Q: What does r2SCAN give for NbPO5 (P4/nmm, tetragonal)?
A: The computed smallest direct gap is 4.010 eV.

Task: estimate the PBE result for ordered Ga0.6Al0.4Sb0.4As0.6 (Imm2, orthorhombic).
Answer: formation energy from the elements -0.29 eV/atom

Task: estimate the rev-vdW-DF2 result for gamma-GeTe (remark: doubtful).
Answer: computed Eg 0.41 eV
Measurements on GeTe (distorted rock salt, R3m) find a band gap of 0.6 eV.

Q: What does PBEsol give for a sheet of WTe2 (-1.5% biaxial strain in its plane)?
A: The average nearest-neighbour interatomic distance is 2.719 Å, the thickness d from the bottommost to the topmost atom is 4.194 Å, the shortest W nearest-neighbour distance is 2.689 Å and the distance from tungsten to the furthest atom in its first coordination sphere is 2.787 Å.

Q: What does r2SCAN give for Co (Fm-3m)?
A: The net spin moment is 1.82 μB/atom.
As measured, Co (Fm-3m) has a saturation moment per atom of 1.7 μB (fcc, approximate value).

Task: estimate the PBEsol result for CdMnS2 (P3m1) (on the lattice of CdZnS2).
Answer: maximum site-projected spin moment 4.252 μB

Q: What does PBE give for RbLaZr2O6 (Amm2) (+2.4% biaxial strain in the (001) plane, other dimensions held)?
A: The E_strained − E_unstrained is 16.54 meV/atom and the average in-plane normal stress (+ tensile, − compressive) is 7.420 GPa.

Task: estimate the PBE result for FeCo5Pt6 (Cmmm) (+3% biaxial strain in the (001) plane).
Answer: a 5.561 Å, lattice parameter b 23.08 Å, c-axis lattice parameter 2.652 Å, mass per unit volume 14.84 g cm⁻³, average nearest-neighbour interatomic distance 2.652 Å and shortest Pt nearest-neighbour distance 2.652 Å

Task: estimate the r²SCAN+rVV10 result for BaGa2H2 (P-3m1, trigonal) ([0001] axis strained uniaxially by +3%).
Answer: density of electronic states g(E) within roughly 0.2 eV on either side of the Fermi level 0.053 states/eV per atom, E_strained − E_unstrained 2.533 meV/atom and uniaxial stress (+ tensile, − compressive) 1.754 GPa

Q: What does PBEsol give for AuSb2 (Fm-3m, cubic) (remark: doubtful)?
A: The density of electronic states g(E) within roughly 0.2 eV on either side of the Fermi level is 0.320 states/eV per atom.

Q: What does PBE give for LiMnS2 (R-3m, rhombohedral) (biaxially strained by -0.75% in the (10-10) plane) (remark: not the ground state)?
A: The c-axis lattice parameter is 17.96 Å, the mass per unit volume is 3.249 g cm⁻³, the average nearest-neighbour interatomic distance is 2.484 Å, the shortest Mn nearest-neighbour distance is 2.445 Å, the distance from manganese to the furthest atom in its first coordination sphere is 2.468 Å and the out-of-plane strain normal to (10-10) is 0.524 %.

Task: estimate the PBEsol result for ordered InP0.5As0.5 (P-4m2, tetragonal) ([001] axis strained uniaxially by +4.5%).
Answer: lowest q = 0 optical phonon frequency ν_opt (minus sign if imaginary) 58.89 cm-1

Task: estimate the PBE result for Co3Pt3Al2 (Fmmm, orthorhombic) (spins antiparallel between neighbouring (001) planes) (remark: doubtful: it includes the strain energy of another functional's geometry).
Answer: relative energy (reference: run with ferromagnetic initial moments) 31.65 meV per Co atom

Q: What does PBEsol give for Ga2AlPAs2 (Cm, monoclinic) (biaxially strained by +2% in the (001) plane)?
A: The computed Eg is 0.97 eV.

Q: What does PBE give for LaYAl2O6 (I-42m, tetragonal) (biaxially strained by +1.5% in the (001) plane)?
A: The E_strained − E_unstrained is 4.232 meV/atom and the average in-plane normal stress (+ tensile, − compressive) is 4.344 GPa.

Q: What does r2SCAN give for Pb2ScTaO6 (P4/mmm, tetragonal)?
A: The volume is 13.5 Å3/atom.

Q: What does r2SCAN give for B2 TiRu (Pm-3m) (at 1.5 GPa)?
A: The volume is 14.4 Å3/atom.
When TiRu (Pm-3m) at ambient pressure is measured, the volume is 14.42 Å³/atom (diffraction).

Q: What does PBEsol give for Li8HfO6 (R-3) (-0.8% biaxial strain in the (0001) plane)?
A: The a is 5.399 Å, the c-axis lattice parameter is 15.43 Å, the mass per unit volume is 4.222 g cm⁻³, the average nearest-neighbour interatomic distance is 1.914 Å, the shortest O nearest-neighbour distance is 1.863 Å and the distance from oxygen to the furthest atom in its first coordination sphere is 2.361 Å.

Q: What does r2SCAN give for Ti2Pt2GeSi (Pmn21) (-0.5% uniaxial strain along [010])?
A: The distance from titanium to the furthest atom in its first coordination sphere is 3.395 Å and the mean transverse strain ε_trans is 0.149 %.

Q: What does r2SCAN give for GeV3C3Sn (Pmm2)?
A: The volume is 14.6 Å3/atom.

Task: estimate the PBE+D3(BJ) result for SnPt2Te6 (P-3m1) (-0.8% uniaxial strain along [0001]).
Answer: volume 25.9 Å3/atom

Q: What does HSEsol give for ordered Mg0.5Zn0.5O (R-3m, rhombohedral) ([0001] axis strained uniaxially by +1%)?
A: The computed smallest direct gap is 3.945 eV.
In experiments on Mg0.5Zn0.5O (alloy, P63mc), the band gap is 4.5 eV (film).

Task: estimate the PBE+D3(BJ) result for Mo2ReS6 (P3m1) (+3% biaxial strain in the (0001) plane).
Answer: density of electronic states g(E) within roughly 0.2 eV on either side of the Fermi level 0.353 states/eV per atom, spin polarisation in the vicinity of the Fermi level 15.70 %, maximum site-projected spin moment 0.366 μB, E_strained − E_unstrained 15.72 meV/atom and average in-plane normal stress (+ tensile, − compressive) 5.027 GPa

Q: What does PBE give for TaN (P63/mmc, hexagonal)?
A: The volume is 10.9 Å3/atom.
As measured, TaN (P63/mmc) has a volume of 9.89 Å³/atom (diffraction).

Q: What does LDA give for KLaZr2O6 (I-42m, tetragonal) (biaxially strained by -3.6% in the (001) plane)?
A: The computed smallest direct gap is 3.914 eV.

Q: What does HSE06@PBE give for AlN (F-43m)?
A: The computed smallest direct gap is 5.687 eV.
When AlN (F-43m) is measured, the smallest direct gap is 5.93 eV (film, spectroscopic ellipsometry).

Q: What does LDA give for Ca4P2O (I4/mmm, tetragonal) (biaxially strained by +1.5% in the (110) plane)?
A: The me* is 0.27 mₑ.

Q: What does PW91 give for a 2D form of VPtS2Se2 (using the VSnS2Se2 cell parameters)?
A: The density of electronic states g(E) within roughly 0.2 eV on either side of the Fermi level is 0.380 states/eV per atom, the spin polarisation in the vicinity of the Fermi level is 77.85 % and the maximum site-projected spin moment is 1.396 μB.

Q: What does PBEsol give for In4Ga2P3Sb3 (P3m1)?
A: The mass per unit volume is 5.245 g cm⁻³, the average nearest-neighbour interatomic distance is 2.560 Å, the a is 4.285 Å, the c-axis lattice parameter is 21.05 Å and the mean bond length between the Ga site and its 4 nearest neighbours is 2.599 Å.

Task: estimate the r2SCAN result for ordered Ta1.5Nb1.5Zn2 (Amm2, orthorhombic).
Answer: computed Eg 0.00 eV

Q: What does rev-vdW-DF2 give for Ge2Ti2Te5 (P-3m1, trigonal) ([11-20] axis strained uniaxially by +2%)?
A: The a is 3.817 Å, the c-axis lattice parameter is 18.38 Å, the mass per unit volume is 6.226 g cm⁻³, the average nearest-neighbour interatomic distance is 2.822 Å, the shortest Ge nearest-neighbour distance is 2.918 Å and the distance from germanium to the furthest atom in its first coordination sphere is 3.258 Å.

Task: estimate the PBE result for PtCoB2 (I-4m2, tetragonal) (biaxially strained by +1% in the (001) plane).
Answer: computed Eg 0.00 eV